Calculated properties

Task: estimate the LC-ωPBE result for nickel(II) niobate [Pbcn] (lattice parameters and atomic positions from r2SCAN+U).
Answer: calculated band gap 9.38 eV
Experimentally, NiNb2O6 (Pbcn) has a band gap of 2.2 eV (columbite-type orthorhombic).

Q: What does G0W0@r2SCAN, plus r2SCAN's shift by spin-orbit coupling give for Bi7O5F11 [C2] (with r2SCAN cell and atomic positions)?
A: The calculated band gap is 5.45 eV.
In the lab, it shows a band gap of 4.05 eV (UV-vis diffuse reflectance).

Task: estimate the HSEsol result for BaV2O5(SeO3) [Pnma].
Answer: calculated band gap 3.33 eV
As measured, it has a band gap of 2.13 eV (powder, UV-vis diffuse reflectance).

Task: estimate the QSGW with the vertex result for strontium zirconium oxide [Pnma] (with r2SCAN cell and atomic positions).
Answer: calculated band gap 6.82 eV

Task: estimate the r2SCANh result for Cs2PdSe8 [I41/acd] (on the r2SCAN+rVV10 structure).
Answer: calculated band gap 1.98 eV

Task: estimate the CAM-B3LYP result for La2MgTiO6 [P21/c] (on the r2SCAN structure).
Answer: calculated band gap 8.10 eV

Q: What does SCAN give for rhombohedral Bi2Se3 [R-3m]?
A: The calculated band gap is 0.56 eV.
In experiments on it, the band gap is 0.27 eV (tetradymite, 298 K).

Q: What does HSE06, corrected for spin-orbit coupling give for half-Heusler hafnium nickel stannide [F-43m]?
A: The calculated band gap is 0.40 eV.
Experiment gives it a band gap of 0.49 eV (roughly, above 200 K, from the activation of conduction, on a single crystal).